Q: What does Boltzmann equation in r2SCAN give for monoclinic Nd2Ge2O7 (space group No. 14) (temperature: 300)?
A: The Tr(κL)/3 (r2SCAN, T = 300 K) is 2.61 W/(m K), the smallest principal value of the lattice thermal conductivity tensor at 300 K from the Boltzmann transport equation with r²SCAN is 2.35 W/(m K), the ratio of maximum to minimum directional lattice thermal conductivity at 300 K from the Boltzmann transport equation with the r2SCAN functional is 1.32, the mean relative phonon linewidth at 300 K (r2SCAN) is 2.1 % and the proportion of κL due to wave-like phonon tunnelling at 300 K (Boltzmann equation, r2SCAN) is 17 %.

Task: estimate the Boltzmann equation in r2SCAN result for orthorhombic Rb2TaNbO6 (space group No. 46) (temperature: 300).
Answer: Tr(κL)/3 (r2SCAN, T = 300 K) 1.98 W/(m K), smallest principal value of the lattice thermal conductivity tensor at 300 K from the Boltzmann transport equation with r²SCAN 1.84 W/(m K), ratio of maximum to minimum directional lattice thermal conductivity at 300 K from the Boltzmann transport equation with the r2SCAN functional 1.14, average phonon linewidth-to-frequency ratio at 300 K from the Boltzmann transport equation with r2SCAN 6.3 % and proportion of κL due to wave-like phonon tunnelling at 300 K (Boltzmann equation, r2SCAN) 32 %

Task: estimate the Boltzmann equation in r2SCAN result for rhombohedral Y2O3 (space group No. 167) (temperature: 300).
Answer: Tr(κL)/3 (r2SCAN, T = 300 K) 13.3 W/(m K)
In experiments on Y2O3 (cubic, Ia-3), the thermal conductivity is 14 W/(m K) (polycrystal, 300 K).

Task: estimate the Boltzmann equation in r2SCAN result for cubic ThPtGe (space group No. 216) (temperature: 300).
Answer: Tr(κL)/3 (r2SCAN, T = 300 K) 1.46 W/(m K), smallest principal value of the lattice thermal conductivity tensor at 300 K from the Boltzmann transport equation with r²SCAN 1.46 W/(m K), ratio of maximum to minimum directional lattice thermal conductivity at 300 K from the Boltzmann transport equation with the r2SCAN functional 1.00, average phonon linewidth-to-frequency ratio at 300 K from the Boltzmann transport equation with r2SCAN 4.2 % and proportion of κL due to wave-like phonon tunnelling at 300 K (Boltzmann equation, r2SCAN) 7 %

Task: estimate the Boltzmann equation in r2SCAN result for trigonal Ce2ON2 (space group No. 164) (temperature: 300).
Answer: Tr(κL)/3 (r2SCAN, T = 300 K) 4.62 W/(m K), smallest principal value of the lattice thermal conductivity tensor at 300 K from the Boltzmann transport equation with r²SCAN 4.54 W/(m K), ratio of maximum to minimum directional lattice thermal conductivity at 300 K from the Boltzmann transport equation with the r2SCAN functional 1.03, mean relative phonon linewidth at 300 K (r2SCAN) 3.7 % and proportion of κL due to wave-like phonon tunnelling at 300 K (Boltzmann equation, r2SCAN) 8 %

Task: estimate the Boltzmann equation in r2SCAN result for NaTl2GaF6 (space group Fm-3m) (temperature: 300).
Answer: Tr(κL)/3 (r2SCAN, T = 300 K) 0.89 W/(m K)

Q: What does Boltzmann equation in r2SCAN give for cubic MgH2 (space group No. 205) (temperature: 300)?
A: The Tr(κL)/3 (r2SCAN, T = 300 K) is 11.7 W/(m K), the smallest principal value of the lattice thermal conductivity tensor at 300 K from the Boltzmann transport equation with r²SCAN is 11.72 W/(m K), the ratio of maximum to minimum directional lattice thermal conductivity at 300 K from the Boltzmann transport equation with the r2SCAN functional is 1.00, the average phonon linewidth-to-frequency ratio at 300 K from the Boltzmann transport equation with r2SCAN is 1.9 % and the proportion of κL due to wave-like phonon tunnelling at 300 K (Boltzmann equation, r2SCAN) is 3 %.

Task: estimate the Boltzmann equation in r2SCAN result for trigonal AgGa(SeO3)2 (space group No. 164) (temperature: 300).
Answer: Tr(κL)/3 (r2SCAN, T = 300 K) 1.38 W/(m K)

Task: estimate the Boltzmann equation in r2SCAN result for layered LiRhO2 (space group No. 166) (temperature: 300).
Answer: Tr(κL)/3 (r2SCAN, T = 300 K) 6.3 W/(m K)

Task: estimate the Boltzmann equation in r2SCAN result for orthorhombic NaCaVO4 (space group No. 63) (temperature: 300).
Answer: Tr(κL)/3 (r2SCAN, T = 300 K) 2.9 W/(m K), smallest principal value of the lattice thermal conductivity tensor at 300 K from the Boltzmann transport equation with r²SCAN 2.35 W/(m K), ratio of maximum to minimum directional lattice thermal conductivity at 300 K from the Boltzmann transport equation with the r2SCAN functional 1.53, average phonon linewidth-to-frequency ratio at 300 K from the Boltzmann transport equation with r2SCAN 5.3 % and proportion of κL due to wave-like phonon tunnelling at 300 K (Boltzmann equation, r2SCAN) 20 %

Task: estimate the Boltzmann equation in r2SCAN result for monoclinic Cs2PoO3 (space group No. 14) (temperature: 300).
Answer: Tr(κL)/3 (r2SCAN, T = 300 K) 0.67 W/(m K), smallest principal value of the lattice thermal conductivity tensor at 300 K from the Boltzmann transport equation with r²SCAN 0.51 W/(m K), ratio of maximum to minimum directional lattice thermal conductivity at 300 K from the Boltzmann transport equation with the r2SCAN functional 1.51, average phonon linewidth-to-frequency ratio at 300 K from the Boltzmann transport equation with r2SCAN 5.8 % and proportion of κL due to wave-like phonon tunnelling at 300 K (Boltzmann equation, r2SCAN) 30 %

Task: estimate the Boltzmann equation in r2SCAN result for spinel MgRh2O4 (space group No. 227) (temperature: 300).
Answer: Tr(κL)/3 (r2SCAN, T = 300 K) 55.9 W/(m K)

Q: What does Boltzmann equation in r2SCAN give for Cs2CaSnO4 (space group Pnma) (temperature: 300)?
A: The Tr(κL)/3 (r2SCAN, T = 300 K) is 0.84 W/(m K), the smallest principal value of the lattice thermal conductivity tensor at 300 K from the Boltzmann transport equation with r²SCAN is 0.77 W/(m K), the ratio of maximum to minimum directional lattice thermal conductivity at 300 K from the Boltzmann transport equation with the r2SCAN functional is 1.20, the average phonon linewidth-to-frequency ratio at 300 K from the Boltzmann transport equation with r2SCAN is 5.9 % and the proportion of κL due to wave-like phonon tunnelling at 300 K (Boltzmann equation, r2SCAN) is 38 %.

Task: estimate the Boltzmann equation in r2SCAN result for monoclinic Li4TiGeO6 (space group No. 8) (temperature: 300).
Answer: Tr(κL)/3 (r2SCAN, T = 300 K) 11.2 W/(m K), smallest principal value of the lattice thermal conductivity tensor at 300 K from the Boltzmann transport equation with r²SCAN 9.28 W/(m K), ratio of maximum to minimum directional lattice thermal conductivity at 300 K from the Boltzmann transport equation with the r2SCAN functional 1.49, average phonon linewidth-to-frequency ratio at 300 K from the Boltzmann transport equation with r2SCAN 1.5 % and proportion of κL due to wave-like phonon tunnelling at 300 K (Boltzmann equation, r2SCAN) 3 %

Task: estimate the Boltzmann equation in r2SCAN result for AlTaO4 (space group Pbcn) (temperature: 300).
Answer: Tr(κL)/3 (r2SCAN, T = 300 K) 11.1 W/(m K), smallest principal value of the lattice thermal conductivity tensor at 300 K from the Boltzmann transport equation with r²SCAN 7.00 W/(m K), ratio of maximum to minimum directional lattice thermal conductivity at 300 K from the Boltzmann transport equation with the r2SCAN functional 1.96, average phonon linewidth-to-frequency ratio at 300 K from the Boltzmann transport equation with r2SCAN 1.2 % and proportion of κL due to wave-like phonon tunnelling at 300 K (Boltzmann equation, r2SCAN) 6 %
Experiment gives AlTaO4 (C2/m) a thermal conductivity of 3.9 W/(m K) (polycrystal, 94.5% dense, 298 K, laser flash with DSC heat capacity).

Q: What does Boltzmann equation in r2SCAN give for scheelite-type LaAsO4 (temperature: 300)?
A: The Tr(κL)/3 (r2SCAN, T = 300 K) is 6.3 W/(m K).

Task: estimate the Boltzmann equation in r2SCAN result for hexagonal TlEr2In3O9 (space group No. 185) (temperature: 300).
Answer: Tr(κL)/3 (r2SCAN, T = 300 K) 3.35 W/(m K), smallest principal value of the lattice thermal conductivity tensor at 300 K from the Boltzmann transport equation with r²SCAN 3.03 W/(m K), ratio of maximum to minimum directional lattice thermal conductivity at 300 K from the Boltzmann transport equation with the r2SCAN functional 1.32, mean relative phonon linewidth at 300 K (r2SCAN) 3.2 % and proportion of κL due to wave-like phonon tunnelling at 300 K (Boltzmann equation, r2SCAN) 13 %

Task: estimate the Boltzmann equation in r2SCAN result for CuZn2GaS4 (space group I-42m) (temperature: 300).
Answer: Tr(κL)/3 (r2SCAN, T = 300 K) 15.9 W/(m K)

Q: What does Boltzmann equation in r2SCAN give for cubic RhAsSe (space group No. 198)?
A: The Tr(κL)/3 (r2SCAN, T = 300 K) is 26.5 W/(m K).

Task: estimate the Boltzmann equation in r2SCAN result for monoclinic MgAu2O4 (space group No. 15) (temperature: 300).
Answer: Tr(κL)/3 (r2SCAN, T = 300 K) 6.14 W/(m K)

Task: estimate the Boltzmann equation in r2SCAN result for orthorhombic YbHfO3 (space group No. 62) (temperature: 300).
Answer: Tr(κL)/3 (r2SCAN, T = 300 K) 5.31 W/(m K), smallest principal value of the lattice thermal conductivity tensor at 300 K from the Boltzmann transport equation with r²SCAN 5.10 W/(m K), ratio of maximum to minimum directional lattice thermal conductivity at 300 K from the Boltzmann transport equation with the r2SCAN functional 1.10, mean relative phonon linewidth at 300 K (r2SCAN) 2.5 % and proportion of κL due to wave-like phonon tunnelling at 300 K (Boltzmann equation, r2SCAN) 7 %

Q: What does Boltzmann equation in r2SCAN give for monoclinic SrLaBr5 (space group No. 14) (temperature: 300)?
A: The Tr(κL)/3 (r2SCAN, T = 300 K) is 0.56 W/(m K), the smallest principal value of the lattice thermal conductivity tensor at 300 K from the Boltzmann transport equation with r²SCAN is 0.51 W/(m K), the ratio of maximum to minimum directional lattice thermal conductivity at 300 K from the Boltzmann transport equation with the r2SCAN functional is 1.21, the average phonon linewidth-to-frequency ratio at 300 K from the Boltzmann transport equation with r2SCAN is 5.5 % and the proportion of κL due to wave-like phonon tunnelling at 300 K (Boltzmann equation, r2SCAN) is 46 %.

Task: estimate the Boltzmann equation in r2SCAN result for tetragonal NaSr2AuO4 (space group No. 123) (temperature: 300).
Answer: Tr(κL)/3 (r2SCAN, T = 300 K) 4.24 W/(m K)

Q: What does Boltzmann equation in r2SCAN give for monoclinic RbB3O5 (space group No. 15) (temperature: 300)?
A: The Tr(κL)/3 (r2SCAN, T = 300 K) is 2.99 W/(m K), the smallest principal value of the lattice thermal conductivity tensor at 300 K from the Boltzmann transport equation with r²SCAN is 1.49 W/(m K), the ratio of maximum to minimum directional lattice thermal conductivity at 300 K from the Boltzmann transport equation with the r2SCAN functional is 2.75, the average phonon linewidth-to-frequency ratio at 300 K from the Boltzmann transport equation with r2SCAN is 2.0 % and the proportion of κL due to wave-like phonon tunnelling at 300 K (Boltzmann equation, r2SCAN) is 17 %.

Task: estimate the Boltzmann equation in r2SCAN result for ilmenite-type ZnSiO3 (space group R-3).
Answer: Tr(κL)/3 (r2SCAN, T = 300 K) 12.61 W/(m K)

Task: estimate the Boltzmann equation in r2SCAN result for tetragonal Zn3WN4 (space group No. 121) (temperature: 300).
Answer: Tr(κL)/3 (r2SCAN, T = 300 K) 42.2 W/(m K), smallest principal value of the lattice thermal conductivity tensor at 300 K from the Boltzmann transport equation with r²SCAN 41.66 W/(m K), ratio of maximum to minimum directional lattice thermal conductivity at 300 K from the Boltzmann transport equation with the r2SCAN functional 1.04, average phonon linewidth-to-frequency ratio at 300 K from the Boltzmann transport equation with r2SCAN 0.6 % and proportion of κL due to wave-like phonon tunnelling at 300 K (Boltzmann equation, r2SCAN) 0.0 %